1. La4PtCu3 intermetallic (Pmm2, No. 25): MACE-MPA-0 (machine-learned potential) volume per atom 25.3 Å3/atom
2. potassium silver gold telluride (K2AgAuTe2) (P-6m2, No. 187): MACE-MPA-0 (machine-learned potential) volume per atom 33.4 Å3/atom
3. Hf2VN3 (P-3m1): r²SCAN (remark: doubtful) volume per atom 10.7 Å3/atom
4. Ga3Al2P3Sb2 (Imm2): PBEsol volume per atom 23.3 Å3/atom
5. C7NH3S (P1): rVV10 (remark: doubtful: this method may have relaxed the cell to another structure than the given one) volume per atom 11.0 Å3/atom; vs measured: volume = 10.49 Å³/atom (diffraction)
6. magnesium cyanamide (P63/mmc, No. 194): HSE06 volume per atom 10.9 Å3/atom
7. PtCu4Ni2 (P-1): PBEsol volume per atom 11.6 Å3/atom
8. Ba3Ga2Ge2 (Immm): PBEsol volume per atom 30.0 Å3/atom
9. antiperovskite SnSr3O (Pm-3m, No. 221): HSE06 volume per atom 27.4 Å3/atom
10. magnesium tetraphosphide (P21/c, No. 14): WC volume per atom 19.4 Å3/atom; vs measured: volume = 19.46 Å³/atom (diffraction)
11. zirconium tin oxide (ZrSnO4) (I41md, No. 109): r²SCAN volume per atom 12.6 Å3/atom
12. palladium zinc fluoride (PdZnF6) (R-3, No. 148): PBEsol volume per atom 12.3 Å3/atom; vs measured: volume = 12.10 Å³/atom (diffraction)